Simulation summary

DFT-HSE06 gives the 2H-Ge (0001) surface (10.1 Å slab, dangling bonds saturated with H) a calculated E$_{g}$ (direct) of 0.767 eV.
PBE0@PBE predicts that Bi$_{5}$SbTe$_{9}$ (Cm, no. 8) has a calculated E$_{g}$ (direct) of 0.980 eV.
DFT-PBEsol gives Rb$_{2}$NiF$_{6}$ (Fm$\bar{3}$m, no. 225) a calculated E$_{g}$ (direct) of 1.724 eV.
DFT-HSE06 predicts that the ZnSnN$_{2}$ (1 0 0) surface (Pca2$_{1}$, no. 29) (14.8 Å thick film) has a calculated E$_{g}$ (direct) of 0.744 eV.
DFT-PBE gives an ultrathin sheet of HfSSe (P3m1, no. 156) (layer count 2) a calculated E$_{g}$ (direct) of 1.636 eV.
HSE06@PBE gives TlBiSeTe (R3m, no. 160) a calculated E$_{g}$ (direct) of 0.432 eV.
DFT-PBE gives the Ga$_{2}$NAs (11$\bar{2}$0) surface (P3m1, no. 156) (7.3 Å thick film) a calculated E$_{g}$ (direct) of 0.595 eV.
DFT (LDA) predicts that SnGeSe2 (P21/m) has a calculated E$_{g}$ (direct) of 0.723 eV.
DFT-PBEsol gives the Cs$_{2}$S$_{3}$ (1 0 0) surface (Cmc2$_{1}$, no. 36) (11.4 Å thick film) a calculated E$_{g}$ (direct) of 1.441 eV.
HSE06@PBE gives an ultrathin sheet of 2H-WTe$_{2}$ (layer count 3) a calculated E$_{g}$ (direct) of 1.577 eV.
HSE06@PBE predicts that a (110) film of BP (about 10 Å thick) has a calculated E$_{g}$ (direct) of 2.346 eV.
DFT-r2SCAN gives the A-type Lu$_{2}$O$_{3}$ (10$\bar{1}$1) surface (10.9 Å thick film) a calculated E$_{g}$ (direct) of 0.210 eV. In experiments on bulk Lu2O3 (cubic, Ia-3), the band gap is 5.8 eV.
DFT-PBEsol gives SrHfO$_{3}$ (Pnma, no. 62) a calculated E$_{g}$ (direct) of 4.160 eV. In experiments on SrHfO3 (Pnma), the band gap is 6.1 eV (film, spectroscopic ellipsometry).
DFT (LDA) predicts that the zinc blende CuBr (1 1 0) surface (4.0 Å thick film) has a calculated E$_{g}$ (direct) of 1.980 eV. In experiments on bulk CuBr (zinc blende, F-43m), the band gap is 3.07 eV (0 K, direct).
HSE06@PBE gives a sheet of WSTe (P-3m1) (2 layers) a calculated E$_{g}$ (direct) of 2.230 eV.
PBE0@PBE predicts that the wurtzite AlSb (11$\bar{2}$0) surface (P6$_{3}$mc, no. 186) (10.9 Å thick film) has a calculated E$_{g}$ (direct) of 2.510 eV. When bulk AlSb (zincblende, F-43m) is measured, the smallest direct gap is 2.2 eV (300 K).